Al2Te3 (I41md), on the lattice of Ga2Te3 by HSE06 → theoretical band gap 2.3 eV [experiment: unstrained Al2Te3 (phase not stated): band gap 2.5 eV]
Ag7Ga (Fmmm) by TPSS → theoretical band gap 0.0 eV
C18H14O2S2 (P-1) by SCC-DFTB+LJ (tight binding) → theoretical band gap 1.3 eV
Nb3CrC3 (R3m), +1.5% biaxial strain in the (0001) plane, other dimensions held by PBEsol → theoretical band gap 0.0 eV
Ca3LaRh4Sn8 (Cm), at 3 GPa by HISS → theoretical band gap 0.0 eV
C22H12O2 (P1) by mTASK → theoretical band gap 1.9 eV
Yb4Sb2O (I4/mmm), on the lattice of Eu4Sb2O by HSEsol (remark: 4f levels left out) → theoretical band gap 1.2 eV
Rb2MgGeS4 (I-42m) by HSE06 → theoretical band gap 4.2 eV
V2AlN (P63/mmc), on the lattice of Ti2AlN by PBEsol+DMFT → theoretical band gap 0.0 eV
ZrTaV4 (Cm) by r2SCAN+SOC → theoretical band gap 0.0 eV
ZrCr6Ge6 (P6/mmm) by vdW-DF-cx → theoretical band gap 0.0 eV
Ba3SiO (Pm-3m) by HSE06 → theoretical band gap 0.0 eV [experiment: Ba3SiO (orthorhombic inverse perovskite, Pnma): band gap 0.62 eV (ceramic, 300 K, diffuse reflectance)]
Ca2Ag3Ga (R-3m) by LDA → theoretical band gap 0.0 eV
Ge3P4 (P-43m) by HSE06 → theoretical band gap 0.8 eV
Al3MoC4 (R-3m) by HSE03 → theoretical band gap 0.0 eV
Nb3Ir (Pm-3n), -1.2% biaxial strain in the (111) plane by rMS-RPBEl → theoretical band gap 0.0 eV [experiment: unstrained Nb3Ir (A15, Pm-3n): band gap 0 eV (a metal, no gap)]
Cd2SeTe (P-4m2), +3% uniaxial strain along [100] by r2SCAN+SOC → theoretical band gap 0.7 eV
CSe2 (P42/mnm), at 0.5 GPa, started as P42/mnm by LDA → theoretical band gap 1.6 eV
CO2-III (Cmce), at 4 GPa by HISS → theoretical band gap 9.5 eV
RbPbBi (P63mc) by r2SCAN → theoretical band gap 0.4 eV
Sr2HfZrP4 (Imma) by HSE06 → theoretical band gap 0.0 eV
NaCdI3 (R-3), -1% biaxial strain in the (0001) plane by LDA → theoretical band gap 2.0 eV
AlIn5N5As (P-6m2) by HSE06+D3(BJ) → theoretical band gap 0.0 eV
POI3 (Pmn21) by PBEsol+D3(BJ) → theoretical band gap 2.1 eV